Task: estimate the r2SCAN result for tantalum nitride (TaN) [P-62m, hexagonal].
Answer: density of states within about 0.2 eV of the Fermi energy 0.085 states/eV per atom

Task: estimate the PBE result for CsCl-type RuZr.
Answer: density of states within about 0.2 eV of the Fermi energy 0.324 states/eV per atom and average band velocity magnitude at E_F 6.484 10⁵ m/s

Q: What does LDA give for Heusler TiRu2Al [Fm-3m] (on the lattice of WRu2Al)?
A: The density of states within about 0.2 eV of the Fermi energy is 0.884 states/eV per atom and the average band velocity magnitude at E_F is 3.382 10⁵ m/s.

Task: estimate the PBE result for iridium (Ir) (+1.5% (001) biaxial strain).
Answer: density of states within about 0.2 eV of the Fermi energy 0.981 states/eV per atom, average band velocity magnitude at E_F 7.474 10⁵ m/s, Drude plasma energy ħω_p averaged over directions 10.35 eV, free-carrier plasma energy in the ab plane 10.41 eV, bare c-axis plasma frequency ω_p,c 10.22 eV and orientation-averaged ρλ product 3.749 10⁻¹⁶ Ω m²
In the lab, Ir (Fm-3m) shows a product of resistivity and mean free path of 3.8 10⁻¹⁶ Ω m² (film, 295 K, by Fuchs' model, Fuchs-Sondheimer fit of resistivity against thickness).

Task: estimate the r2SCAN result for PtZn [P4/mmm, tetragonal] (same cell size and shape as NiZn).
Answer: density of states within about 0.2 eV of the Fermi energy 0.164 states/eV per atom, average band velocity magnitude at E_F 13.27 10⁵ m/s, Drude plasma energy ħω_p averaged over directions 8.421 eV, free-carrier plasma energy in the ab plane 7.330 eV, bare c-axis plasma frequency ω_p,c 10.26 eV and orientation-averaged ρλ product 9.862 10⁻¹⁶ Ω m²

Task: estimate the r2SCAN result for Ru2Al3 [I4/mmm, tetragonal].
Answer: density of states within about 0.2 eV of the Fermi energy 0.239 states/eV per atom, Drude plasma energy ħω_p averaged over directions 4.420 eV, free-carrier plasma energy in the ab plane 4.955 eV, bare c-axis plasma frequency ω_p,c 3.083 eV, orientation-averaged ρλ product 16.91 10⁻¹⁶ Ω m² and (ρλ)_ab 13.75 10⁻¹⁶ Ω m²

Task: estimate the PBE result for palladium (Pd) (external pressure of 20 GPa).
Answer: density of states within about 0.2 eV of the Fermi energy 2.040 states/eV per atom, average band velocity magnitude at E_F 3.061 10⁵ m/s, Drude plasma energy ħω_p averaged over directions 7.697 eV and orientation-averaged ρλ product 4.021 10⁻¹⁶ Ω m²
In experiments on Pd (Fm-3m) at ambient pressure, the plasma energy is 5.67 eV (from infrared Drude fit, optical).

Task: estimate the LDA result for platinum (Pt).
Answer: density of states within about 0.2 eV of the Fermi energy 1.728 states/eV per atom, average band velocity magnitude at E_F 4.475 10⁵ m/s, Drude plasma energy ħω_p averaged over directions 9.029 eV and orientation-averaged ρλ product 3.408 10⁻¹⁶ Ω m²
In the lab, Pt (Fm-3m) shows a plasma energy of 5.1 eV.

Task: estimate the PW91 result for B2 IrAl [Pm-3m, cubic] (remark: doubtful).
Answer: density of states within about 0.2 eV of the Fermi energy 0.292 states/eV per atom

Q: What does PBEsol give for titanium hydride (TiH2) [P4_2/mnm, tetragonal]?
A: The density of states within about 0.2 eV of the Fermi energy is 0.311 states/eV per atom and the energy relative to the fluorite phase is 241.0 meV atom⁻¹.

Q: What does r2SCAN give for TiCu [P4/mmm, tetragonal] (same cell size and shape as TiGa)?
A: The density of states within about 0.2 eV of the Fermi energy is 0.853 states/eV per atom, the average band velocity magnitude at E_F is 4.432 10⁵ m/s, the spin polarisation of the electronic states near the Fermi level is 15.54 % and the maximum atom-resolved spin moment is 0.741 μB.

Q: What does LDA give for AlB2-type yttrium diboride (uniaxial ε_[11-20] = +2%, ε_⊥ = 0)?
A: The density of states within about 0.2 eV of the Fermi energy is 0.332 states/eV per atom, the average band velocity magnitude at E_F is 5.902 10⁵ m/s, the elastic strain energy is 5.520 meV atom⁻¹ and the uniaxial stress σ (positive in tension) is 7.458 GPa.

Task: estimate the PBE result for AuCuIn2 [P-3m1].
Answer: density of states within about 0.2 eV of the Fermi energy 0.451 states/eV per atom and average band velocity magnitude at E_F 9.702 10⁵ m/s

Task: estimate the LDA+SOC result for beta-tin (external pressure of 3 GPa).
Answer: density of states within about 0.2 eV of the Fermi energy 0.426 states/eV per atom and average band velocity magnitude at E_F 13.32 10⁵ m/s

Q: What does r²SCAN+SOC give for PbGe [F-43m, cubic] (same cell size and shape as SnGe)?
A: The density of states within about 0.2 eV of the Fermi energy is 0.088 states/eV per atom.

Q: What does MS2 give for B1 cadmium selenide (remark: doubtful)?
A: The density of states within about 0.2 eV of the Fermi energy is 0.098 states/eV per atom.